DFT results

crystal, space group, system, measured, method, remark, result
Li2TaNbO6, R3, -2% uniaxial strain along [0001], -, DFT (PBEsol), doubtful, me* 1.29 m₀
YFe3GaBi, P-6m2, -, -, DFT (PBEsol), not the ground state, net magnetization 0.90 μB/atom
WRu, P4/mmm, -, -, PET-OMat-S (machine-learned potential), without LO-TO splitting, highest-frequency Γ mode without LO–TO splitting 199 cm^-1
ZrMoN2, P-3m1, biaxially strained by +3% in the (11-20) plane, -, WC, -, theoretical electronic band gap 0.00 eV
ThPb3, Pm-3m, -, -, r2SCAN meta-GGA, -, longitudinal wave velocity of the polycrystalline aggregate 2.721 km s⁻¹; polycrystalline transverse sound velocity 1.260 km s⁻¹; Debye temperature from elastic constants 137.0 K
Mo3IrPt2Si3, P3m1, -, -, DFT (PBEsol), -, electronic DOS in a window of about ±0.2 eV centered on the Fermi energy 0.439 states/eV per atom
GaNbO4, Cmmm, biaxially strained by +1.5% in the (001) plane, -, DFT (PBE), -, E_strain 4.628 meV per atom; half-trace of the in-plane stress tensor (compression negative) 4.608 GPa
hübnerite (MnWO4), -, alternating spin-up and spin-down (001) planes, MnWO4 (P2/c): volume 11.58 Å³/atom (diffraction), DFT (PBEsol), -, volume 11.1 Å3/atom